First-principles data

## zinc-blende CdS
LDA results
remark: doubtful: it includes the strain energy of another functional's geometry
enthalpy of formation: -0.68 eV/atom
expt.: formation enthalpy -148 kJ/mol (give or take 0.022, at 298 K, by oxide melt solution calorimetry)

## PtSTe [No. 187]
PBE results
remark: doubtful: it includes the strain energy of another functional's geometry
enthalpy of formation: 0.14 eV/atom

## Na4Ga4SSe7 [No. 156]
PET-OMat-S (machine-learned potential) results
remark: doubtful: it includes the strain energy of another functional's geometry
enthalpy of formation: -0.16 eV/atom

## Pb2CdI6 [No. 156]
LDA results
enthalpy of formation: -0.93 eV/atom

## WReS2Te2 [No. 187]
PBE results
remark: doubtful: it includes the strain energy of another functional's geometry
enthalpy of formation: -0.18 eV/atom

## Hf2Zr3Al [No. 155]
PET-OMat-S (machine-learned potential) results
enthalpy of formation: -0.12 eV/atom

## δ-Ni2Al3
SCAN results
enthalpy of formation: -0.71 eV/atom
expt.: formation enthalpy -67.5 kcal/mol (298 K)

## ordered Sn0.5Si0.5C [No. 115]
r²SCAN+rVV10 results
enthalpy of formation: 0.27 eV/atom